Simulation summary

Q: What does r²SCAN+rVV10 give for the (001) surface of CsWS3 (space group C2/m)?
A: The IP is 4.81 eV.

Q: What does DFT-r2SCAN give for Ba$_6$La$_6$RhPd$_{24}$Zn$_8$ (space group Pm$\bar{3}$m)?
A: The shear modulus μ is 31 GPa and the Young modulus is 82 GPa.

Q: What does DFT-r2SCAN give for the (001) face of Mg$_6$MnO$_8$ (space group Cmcm)?
A: The surface energy is 1.17 J/m^2.

Q: What does DFT-PBEsol give for Sc$_2$Zr$_3$MoN$_6$ (space group C2/m)?
A: The calculated band-gap energy is 0.00 eV.

Task: estimate the r²SCAN+rVV10 result for In$_3$Al$_2$F$_9$ (space group P6$_3$/m).
Answer: calculated band-gap energy 4.16 eV

Q: What does r²SCAN+rVV10 give for cubic perovskite RbPaO$_3$?
A: The bulk modulus B$_0$ is 147 GPa.

Task: estimate the r²SCANh result for Cu16AuIn8Al7S32 (space group P-4).
Answer: formation energy -0.78 eV atom⁻¹

Q: What does r²SCAN+U+rVV10 give for Cr$_4$O$_5$F$_2$ (space group P1)?
A: The net spin moment is 0.00 Bohr magnetons per atom.

Q: What does DFT-r2SCAN give for Ti$_4$Ir$_2$O (space group Fd$\bar{3}$m)?
A: The mass per unit volume is 10.04 g cm⁻³, the energy relative to the most stable decomposition products is -18 meV per atom, the cohesive energy per atom is 6.55 eV atom⁻¹ and the DOS at the Fermi level is 0.86 per eV per atom.

Task: estimate the DFT-HSE06 result for NaNbTe2 (sodium niobium telluride) (space group P63/mmc).
Answer: calculated minimum vertical gap between the valence and conduction bands 1.15 eV and bandgap calculated with spin–orbit coupling (SOC) 0.73 eV

Q: What does DFT-r2SCAN give for BaPrAlTiO$_6$ (space group P4mm)?
A: The mass per unit volume is 6.33 g cm⁻³ and the energy relative to the most stable decomposition products is 40 meV per atom.

Task: estimate the DFT-r2SCAN result for the (110) face of Ac$_4$AsP$_3$ (space group Pm$\bar{3}$m).
Answer: surface energy 0.93 J/m^2

Q: What does vdW-DF-cx give for Rb$_5$AgRh$_4$I$_{18}$ (space group P3m1)?
A: The mean atomic volume is 37.9 A^3/atom.

Q: What does DFT-r2SCAN give for Li$_4$Ca$_3$Si$_2$N$_6$ (space group C2/m)?
A: The bulk modulus B$_0$ is 101 GPa.

Task: estimate the r²SCAN+rVV10 result for the (100) surface of Cr3O5 (space group Cmcm).
Answer: surface energy 1.35 J/m^2

Task: estimate the a hydrogen-like model (on r²SCAN+rVV10's band mass) result for a vacant N site in MgZn$_5$Ga$_3$Sb$_3$N$_{12}$ (space group Pc) (remark: a hydrogen-like estimate).
Answer: donor level below the CBM (DD-RSH-CAM) 0.02 eV and depth of the deepest anion vacancy level from the nearest band edge (DD-RSH-CAM) 0.02 eV

Q: What does DFT-r2SCAN give for CoTaO4 (cobalt tantalum oxide) (space group I41md)?
A: The net spin moment is 0.00 Bohr magnetons per atom.

Task: estimate the HSE06 with spin-orbit coupling result for AgCu3I4 (space group I-42m).
Answer: offset of the lowest direct bandgap above the fundamental bandgap (HSE06 hybrid functional with spin–orbit interaction) 0.00 eV and spin–orbit lowering of the HSE06 gap E$_g$ 0.23 eV

Q: What does rev-vdW-DF2 give for the (0001) face of BiMg$_2$ZnTe$_5$ (space group P3m1)?
A: The surface energy is 0.32 J/m^2.

Q: What does DFT-HSE06 give for CaSnN2 (calcium tin nitride) (space group Pna21)?
A: The calculated minimum vertical gap between the valence and conduction bands is 2.49 eV and the bandgap calculated with spin–orbit coupling (SOC) is 2.49 eV.
In experiments on CaSnN2 (R-3m), the band gap is 2.3 eV (UV-vis diffuse reflectance).

Q: What does DFT-r2SCAN give for Zn$_2$TeSe (space group R3m)?
A: The formation energy is -0.68 eV atom⁻¹.

Q: What does DFT-r2SCAN give for intermetallic PrCo2Ga (space group Pmma)?
A: The mean atomic volume is 18.0 A^3/atom.
Experimentally, it has a volume of 17.41 Å³/atom (diffraction).

Q: What does DFT-r2SCAN give for copper magnesium tin selenide (Cu$_2$MgSnSe$_4$) (space group I$\bar{4}$)?
A: The mean atomic volume is 24.0 A^3/atom.

Q: What does r²SCAN (on a learned potential's structures, which DFT didn't relax again where its forces were small, with any size correction from that potential's own relaxations) give for 4H-silicon carbide (space group P6$_3$mc) (ion: Ni, by: interstitial, charge: 0, directions: 1)?
A: The neutral Ni interstitial migration barrier along the lowest-energy path is 1.78 eV.

Q: What does DFT-r2SCAN give for Ni2RuW3O12 (space group Cmm2)?
A: The formation energy is -1.82 eV atom⁻¹.

Q: What does DFT-HSE06 give for BeSiAs$_2$ (space group Pna2$_1$)?
A: The calculated minimum vertical gap between the valence and conduction bands is 1.75 eV, the bandgap calculated with spin–orbit coupling (SOC) is 1.42 eV, the mass per unit volume is 4.11 g cm⁻³ and the energy relative to the most stable decomposition products is 12 meV per atom.

Q: What does DFT-r2SCAN give for PdTi$_5$Te$_{10}$ (space group Cm)?
A: The mean atomic volume is 27.4 A^3/atom.

Q: What does DFT-PBEsol give for La$_3$NTe (space group Cmcm)?
A: The shear modulus μ is 33 GPa and the Young modulus is 86 GPa.

Task: estimate the r²SCAN+rVV10 result for Hg$_3$Zn$_5$Sn$_8$P$_{16}$ (space group C2).
Answer: bulk modulus B$_0$ 73 GPa

Task: estimate the DFT-r2SCAN result for ZnGe$_2$I$_6$ (space group Cm).
Answer: formation energy -0.40 eV atom⁻¹

Q: What does r²SCAN+rVV10 give for LiIn$_2$Al$_2$As$_3$Te$_2$ (space group I$\bar{4}$m2)?
A: The bulk modulus B$_0$ is 48 GPa.

Task: estimate the DFT-r2SCAN result for Ni3Nb7O20 (space group P-1).
Answer: bulk modulus B$_0$ 181 GPa